Calculated properties

AM05 run on Al4As3Sb (P3m1, No. 156) finished: calculated band gap = 0.58 eV
r²SCAN run on CuCdAlO3 (P3m1, No. 156) finished: formation energy = -1.64 eV per atom
optB86b-vdW run on Sn4SOSeTe (Pm, No. 6) finished: calculated band gap = 0.27 eV
GGA-PBE run on Hf2GeSiO8 (I-4, No. 82) finished: mean electron effective mass = 1.22 electron masses
LDA run on Hg3S2Se (P3m1, No. 156) finished: formation energy = -0.31 eV per atom
PBE+U run on SrGdO2Br (Cmcm, No. 63) finished: lattice constant a = 5.881 Å, lattice constant b = 13.24 Å, lattice constant c = 5.800 Å
LDA run on InAuP2 (P-4m2), on the lattice of InGaP2 finished: density of states within about 0.2 eV of the Fermi level = 0.423 states/eV per atom, mean Fermi velocity = 7.039 10⁵ m/s
HSE06@PBE run on Ga4Al4P3As5 (Pm, No. 6) finished: calculated band gap = 1.86 eV
GGA-PBE run on Ga5AlNAs5 (Pm) finished: volume = 21.2 Å³ per atom
r²SCAN run on layered perovskite KLaTiO4 finished: mean electron effective mass = 0.88 electron masses
LDA run on BiTeCl, sheet finished: formation energy = -0.41 eV per atom
vdW-DF-cx run on AuCu3Sn4 (Pmma, No. 51) finished: formation energy = 0.01 eV per atom
PBE+D3(BJ) run on AgInCl4 (C2/m, No. 12), +0.75% (100) biaxial strain finished: static dielectric constant = 7.3
rev-vdW-DF2 run on Ta5Pt3Si8 (Pm, No. 6) finished: density of states within about 0.4 eV of the Fermi level = 0.397 states/eV per atom
GW (G₀W₀@PBE) run on rutile TiO2 finished: calculated band gap = 3.20 eV [measured: band gap = 3.06 eV (rutile, 298 K, stated as direct)]
GGA-PBEsol run on WVSe4 (P21/c, No. 14), FM finished: formation energy = -0.43 eV per atom
GGA-PBE run on SnSiO4 (Cmmm, No. 65), at the lattice parameters of SnGeO4 finished: mean distance to the nearest neighbour = 1.915 Å, mean distance from the Si site to its 6 nearest neighbours = 1.902 Å
SevenNet-0 (machine-learned potential) run on Mo2Rh2Cu (I4mm, No. 107) finished: elastic constant C44 = 70.94 GPa
GGA-PBEsol run on Bi4PO4Br (C2/m, No. 12) (remark: doubtful: the gap is so narrow that the bands may be inverted) finished: hole mass (harmonic mean over directions) = 0.362 m_e
PBE0 run on La2ScAlO6 (R-3, No. 148) finished: calculated band gap = 6.91 eV
GFN1-xTB (tight binding) run on beta-Ga2O3 (C2/m, No. 12), -1% (100) biaxial strain finished: volume = 11.1 Å³ per atom [measured: unstrained Ga2O3 (C2/m): volume = 10.44 Å³/atom (273 K, diffraction)]
PET-OMat-S+D3(BJ) (machine-learned potential) run on Ga4AlP5 (R3m, No. 160) finished: volume = 20.2 Å³ per atom
GGA-PBE run on InGa4AlP6 (P3m1, No. 156) finished: mean electron effective mass = 0.19 electron masses
SevenNet-l3i5 (machine-learned potential) run on ZnGa2PbO6 (P-6m2, No. 187) finished: lowest optical phonon at the zone centre (negative if imaginary) = -163.8 cm⁻¹